Simulation summary

crystal & symmetry & case & theory & remark & result & experiment \\
\hline
Mn5Si3-type Y$_{5}$Si$_{3}$ & - & - & r2SCAN & - & average volume per atom 24.7 Å^3/atom & - \\
CaSrZr$_{2}$O$_{6}$ & P4/mmm, tetragonal & - & rigid-ion Morse (force field) & - & shear modulus (VRH average) 98.64 GPa; E$_{Hill}$ 251.0 GPa; C11 414.9 GPa; C12 68.58 GPa; C13 67.53 GPa; C33 415.4 GPa & - \\
Nd$_{2}$Zn$_{3}$Tl$_{3}$ & Pmmm, orthorhombic & - & PET-OMat-S (machine-learned potential) & - & enthalpy of formation -0.23 eV atom⁻¹ & - \\
GeSe (germanium selenide) & - & 2D sheet, under an in-plane biaxial strain of +3% & PBE & - & avg. NN distance r$_{NN}$ 2.532 Å; vertical distance between the top and bottom atoms 2.523 Å; minimum distance from Se to its nearest neighbors 2.532 Å; maximum first-shell Se–neighbour separation r$_{max}$ 2.684 Å & - \\
InCu$_{3}$O$_{2}$ & R$\bar{3}$m, rhombohedral & - & WC & - & average volume per atom 15.4 Å^3/atom & - \\
SiGe & Pmma, orthorhombic & +1.2% equibiaxial strain in (100) & Tersoff (force field) & - & average volume per atom 21.6 Å^3/atom & - \\
Zr$_{2}$S$_{3}$Se & P3m1, trigonal & - & PET-OMat-S+D3(BJ) (machine-learned potential) & - & shear modulus (VRH average) 27.38 GPa; E$_{Hill}$ 66.96 GPa; C11 125.4 GPa; C12 29.36 GPa; C13 10.81 GPa; C33 50.65 GPa & - \\
NiRu & P4/mmm, tetragonal & lattice fixed to that of NiFe & LDA & - & DOS within ~0.2 eV of E$_{F}$ 1.162 states/eV per atom; average Fermi velocity 4.220 10⁵ m/s; largest local magnetic moment (spin contribution) 0.000 μ_B & - \\
HfZrN$_{2}$ & P$\bar{6}$m2, hexagonal & P$\bar{6}$m2-ordered, unlike-pair fraction 50% & PET-MAD-S 1.6 (machine-learned potential) & - & average volume per atom 11.8 Å^3/atom & - \\
HfSSe & C2/m, monoclinic & sheared by +3.6% between the [010] and [100] axes & r²SCAN+rVV10 & - & E$_{strain}$ 1.636 meV atom⁻¹; shearing stress (τ) 0.615 GPa & - \\
rhombohedral lithium niobate & R3c, rhombohedral & +2.4% equibiaxial strain in (11$\bar{2}$0) & PBE & - & average volume per atom 11.3 Å^3/atom & unstrained LiNbO3 (R3c): volume 10.63 Å³/atom (293 K, diffraction) \\
ScIn$_{3}$O$_{6}$ & Cm, monoclinic & lattice fixed to that of ScGa$_{3}$O$_{6}$ & TPSS & - & electron effective mass m* 0.24 m0 & - \\
B2 cobalt aluminide & Pm$\bar{3}$m, cubic & - & WC & - & theoretical energy band gap 0.00 eV & band gap 0 eV (metallic, no gap) \\
Li$_{2}$MnV$_{3}$O$_{8}$ & R3m, rhombohedral & - & PBE & - & lattice parameter a 5.795 Å; lattice constant c 14.81 Å; density 4.044 g/cm3; avg. NN distance r$_{NN}$ 1.947 Å & - \\
MgPt$_{3}$N$_{3}$F$_{3}$ & Pm, monoclinic & - & PET-MAD-S 1.6 (machine-learned potential) & without LO-TO splitting & ω$_{max}$(Γ) 837 cm^-1 & - \\
SbNbS$_{4}$ & P$\bar{6}$m2, hexagonal & under biaxial strain of +2% in the (0001) plane, other dimensions fixed & MS2 & - & theoretical energy band gap 0.00 eV & - \\
SnSSe & - & sheet & PBEsol & - & theoretical energy band gap 0.91 eV & - \\
LaAg$_{2}$ & Imma, orthorhombic & - & MACE-MPA-0 (machine-learned potential) & - & average volume per atom 24.9 Å^3/atom & - \\
AuSbTe$_{2}$ & R3m, rhombohedral & -4.5% equibiaxial strain in (11$\bar{2}$0) & PBE & - & DOS within ~0.2 eV of E$_{F}$ 0.560 states/eV per atom; mean in-plane stress σ$_{∥}$ (positive = tensile) -4.174 GPa & - \\
W$_{4}$Mo$_{3}$ & C2/m, monoclinic & - & PET-OMat-S (machine-learned potential) & - & shear modulus (VRH average) 131.7 GPa; E$_{Hill}$ 340.6 GPa & - \\
CaGa$_{2}$ & R$\bar{3}$m, rhombohedral & - & r2SCAN & doubtful: it includes the strain energy of another functional's geometry & enthalpy of formation -0.40 eV atom⁻¹ & CaGa2 (P63/mmc): formation enthalpy -116 kJ/mol (give or take 0.05, at 298 K, by liquid-gallium solution calorimetry) \\
Ba2CaOsO6 & Fm-3m & - & rev-vdW-DF2 & - & average volume per atom 14.7 Å^3/atom & volume 14.60 Å³/atom (diffraction) \\
ScAlN$_{2}$ & P3m1, trigonal & under uniaxial strain of +2.4% in the [11$\bar{2}$0] direction & PBE & - & E$_{strain}$ 3.676 meV atom⁻¹; tension-positive uniaxial stress 3.859 GPa & - \\
SnGe2Si2 & Cm & - & GFN1-xTB (tight binding) & - & average volume per atom 24.6 Å^3/atom & - \\